First-principles data

Bi$_{4}$Se$_{3}$ (space group R-3m); DFT (PBEsol); bulk elastic modulus: 43 GPa
VZr$_{2}$N$_{3}$ (space group P-3m1); PET-OMAD-S (machine-learned potential); bulk elastic modulus: 247 GPa
antifluorite potassium telluride; DFT (PBEsol); bulk elastic modulus: 14 GPa
InGa$_{5}$Sb$_{6}$ (space group Cm); PET-MAD-S 1.6 (machine-learned potential); bulk elastic modulus: 47 GPa
SnCSi (space group P3m1); PET-MAD-S 1.6 (machine-learned potential); bulk elastic modulus: 108 GPa
MgCdGe$_{2}$O$_{6}$ (space group R3); PET-MAD-S 1.6 (machine-learned potential); bulk elastic modulus: 174 GPa
HfWO4 (space group P4/mmm); PET-MAD-S 1.6 (machine-learned potential); bulk elastic modulus: 274 GPa
WGe2SiO8 (space group C2); PET-OMat-S (machine-learned potential); bulk elastic modulus: 10 GPa
body-centered cubic molybdenum; AM05; bulk elastic modulus: 285 GPa [measured: bulk modulus 273 GPa (bcc, powder, 300 K, synchrotron XRD in diamond anvil cell)]
antiperovskite Cr$_{3}$GaN; SevenNet-0 (machine-learned potential); bulk elastic modulus: 224 GPa
Ag$_{2}$CuSn (space group Pmm2); PET-OMAD-S (machine-learned potential); bulk elastic modulus: 102 GPa
LiCdAuSn (space group F-43m); DFT (PBEsol); bulk elastic modulus: 73 GPa
KEuPd$_{5}$Zn$_{5}$ (space group Cmm2); PET-OMat-S (machine-learned potential); bulk elastic modulus: 78 GPa
Au$_{3}$In$_{5}$Sn$_{3}$Sb (space group Amm2); MACE-MPA-0 (machine-learned potential); bulk elastic modulus: 47 GPa
Cu$_{2}$InScO$_{4}$ (space group P2/m); DFT (LDA); bulk elastic modulus: 152 GPa
rock salt indium nitride (space group Fm-3m), with the lattice vectors of HfN; DFT (LDA); bulk elastic modulus: 304 GPa [measured: unstrained InN (rocksalt, Fm-3m): bulk modulus 170 GPa]
Pd$_{3}$Nb$_{2}$S$_{8}$ (space group Pbam); PET-OMat-S+D3(BJ) (machine-learned potential); bulk elastic modulus: 38 GPa
GeSiO$_{2}$S$_{2}$ (space group C2); DFT (PBEsol); bulk elastic modulus: 32 GPa
rock salt hafnium nitride (space group Fm-3m); DFT (LDA); bulk elastic modulus: 306 GPa [measured: bulk modulus 306 GPa (rock salt)]
Cs$_{3}$NbO$_{8}$ (space group I-42m); vdW-DF-cx; bulk elastic modulus: 32 GPa
Zn$_{7}$S$_{4}$Se$_{3}$ (space group R3m); Stillinger-Weber (force field); bulk elastic modulus: 83 GPa
Ba$_{3}$CaAs$_{2}$O (space group P4/mmm); MACE-MPA-0 (machine-learned potential); bulk elastic modulus: 28 GPa
Cs$_{2}$Ag$_{2}$TiSe$_{4}$ (space group P4$_{2}$/mcm); DFT (PBEsol); bulk elastic modulus: 26 GPa
rock salt lithium bromide; PBE+D3(BJ); bulk elastic modulus: 32 GPa [measured: bulk modulus 23.8 GPa (rocksalt, 293 K)]